Computed values

Formula, Space group, System, Functional, Remark, Result, observed
wolframite-type gallium niobate, -, "(010) slab, film 16.7 angstroms in thickness", HISS+SOC, -, "theoretical direct gap Eg,dir 5.345 eV", -
CsMgInAs2, C2/m, -, N12-SX, -, "theoretical direct gap Eg,dir 1.370 eV", -
AlCuSTe, "Cc, monoclinic", "(010) slab, film 4.0 angstroms in thickness", GW (G₀W₀@r²SCAN), -, "theoretical direct gap Eg,dir 4.117 eV", -
Ca₂MgS₃, "Immm, orthorhombic", "(001) slab, film 11.6 angstroms in thickness", GW (G₀W₀@PBEsol), -, "theoretical direct gap Eg,dir 3.939 eV", -
GaBr2, -, "(001) film, about 10 Å thick, with I for the outermost Br", r²SCAN+rVV10, -, "theoretical direct gap Eg,dir 3.096 eV", -
AgGaMg₂Se₄, "I-42m, tetragonal", "(100) slab, film 8.9 angstroms in thickness", DFT-HSE06, -, "theoretical direct gap Eg,dir 2.092 eV", -
AgBO₂ (silver metaborate), "I-42d, tetragonal", -, DFT-HSE06, -, "theoretical direct gap Eg,dir 3.332 eV", -
Cd₂Se₂Te₃Zn₃, "Cm, monoclinic", "(010) slab, film 4.3 angstroms in thickness", PBEsol+D3, -, "theoretical direct gap Eg,dir 2.463 eV", -
MgIn2Se4, I-42m, "(101) surface, 20.7 Å film", DFT-PBEsol, -, "theoretical direct gap Eg,dir 0.881 eV", -
BaCaZnAs2, Cmc21, "(110) surface, 12.5 Å film", TM, -, "theoretical direct gap Eg,dir 1.002 eV", -
CaMg2AsSb, P3m1, -, HSEsol, -, "theoretical direct gap Eg,dir 1.623 eV", -
KMnO₄ (potassium permanganate), "Pnma, orthorhombic", "(001) slab, film 7.4 angstroms in thickness", DFT-PBEsol, -, "theoretical direct gap Eg,dir 2.155 eV", -
TlCO₂H, -, "slab model of the (001) surface, thickness ≈ 9 Å", DFT-HSE06, -, "theoretical direct gap Eg,dir 4.087 eV", -
O₄Sr₂Zr, "Pbam, orthorhombic", "(010) slab, film 15.3 angstroms in thickness", DFT-HSE06, -, "theoretical direct gap Eg,dir 4.178 eV", -
AgCl₆Fr₂Sc, "Fm-3m, cubic", -, DFT-HSE06, -, "theoretical direct gap Eg,dir 5.164 eV; direction-averaged hole mass mh (harmonic mean) 0.884 m0", -
Pb4SnSSe4, C2/m, "(010) surface, 8.5 Å film", HISS, -, "theoretical direct gap Eg,dir 1.673 eV", -
BaCaPb, "P4/nmm, tetragonal", "(101) slab, film 4.4 angstroms in thickness", DFT-HSE06, -, "theoretical direct gap Eg,dir 0.458 eV", -
stannite CdCu₂SiTe₄, "I-42m, tetragonal", "(100) slab, film 15.2 angstroms in thickness", DFT-HSE06, -, "theoretical direct gap Eg,dir 1.254 eV", -
CuRb₂Se₄Ta, "Fddd, orthorhombic", -, DFT-HSE06, -, "theoretical direct gap Eg,dir 3.074 eV", -
GeO₄Ra₂, "I4/mmm, tetragonal", "(001) slab, film 13.3 angstroms in thickness", HSE12s, -, "theoretical direct gap Eg,dir 3.220 eV", -
AgCd₂GaO₄, "I-42m, tetragonal", -, DFT-HSE06, doubtful, "theoretical direct gap Eg,dir 1.256 eV", -
BGaNP, "P3m1, trigonal", "(11-20) slab, film 6.4 angstroms in thickness", HSE12s+SOC, -, "theoretical direct gap Eg,dir 2.468 eV", -
scheelite-type calcium molybdate, "I4₁/a, tetragonal", "(101) slab, film 9.5 angstroms in thickness", AM05, -, "theoretical direct gap Eg,dir 3.802 eV", "bulk CaMoO4 (I41/a): band gap 4.76 eV (single crystal, optical absorption edge)"
Al₂Ga₃N₂P₃, "Cm, monoclinic", "(010) slab, film 3.6 angstroms in thickness", HISS, -, "theoretical direct gap Eg,dir 3.594 eV", -
AlAsGa₂Se₃, "Cm, monoclinic", "(010) slab, film 5.8 angstroms in thickness", DFT (LDA), doubtful: the cell's symmetry or starting geometry may have kept it from a lower structure, "theoretical direct gap Eg,dir 0.355 eV", -
SiC (silicon carbide), "R3m, rhombohedral", "ultrathin sheet, N = 3 layers", DFT-HSE06, -, "theoretical direct gap Eg,dir 2.659 eV; direction-averaged hole mass mh (harmonic mean) 0.976 m0", "bulk SiC (3C, F-43m): smallest direct gap 6.0 eV (298 K)"
KAt, Fm-3m, "(001) surface, 14.4 Å film", DFT-PBEsol, -, "theoretical direct gap Eg,dir 3.125 eV", -
MgNa₂Se₄Sn, "I-4, tetragonal", -, DFT (LDA), -, "theoretical direct gap Eg,dir 1.536 eV", -
ClLiO₂, "P4₂/ncm, tetragonal", -, GW (G₀W₀@PBEsol), -, "theoretical direct gap Eg,dir 5.867 eV", -
BiO₄Y, "P2/c, monoclinic", "(001) slab, film 10.9 angstroms in thickness", r²SCAN+D3(BJ), -, "theoretical direct gap Eg,dir 1.558 eV", -
CaHI (calcium hydride iodide), "P4/nmm, tetragonal", -, PBEsol+D3(BJ), doubtful: the result may owe much to the strain of another method's geometry, "theoretical direct gap Eg,dir 3.559 eV", -
HgZn2S3, R3m, -, WC, -, "theoretical direct gap Eg,dir 0.797 eV", -